| Compound | Symmetry | experimental value | Method | V/N [A^3/atom] |
|---|---|---|---|---|
| Cu2GeSe2S | Imm2 | - | r2SCAN | 20 |
| Na2In2GeS6 | Cc | volume 25.07 Å³/atom (293 K, diffraction) | HSE06+D3 | 24 |
| Y4Zr3O12 | P-1 | - | r2SCAN | 13 |
| 2H-NbS2 | P63/mmc | - | rev-vdW-DF2 | 20 |
| KScTe4 | P4/nbm | - | r2SCAN | 32 |
| CuHg2InS4 | I-42m | - | r2SCAN | 24 |
| Zr5In2C3 | R-3m | - | r2SCAN | 17 |
| Pr3SbTe2 | Immm | - | r²SCAN+rVV10 | 33 |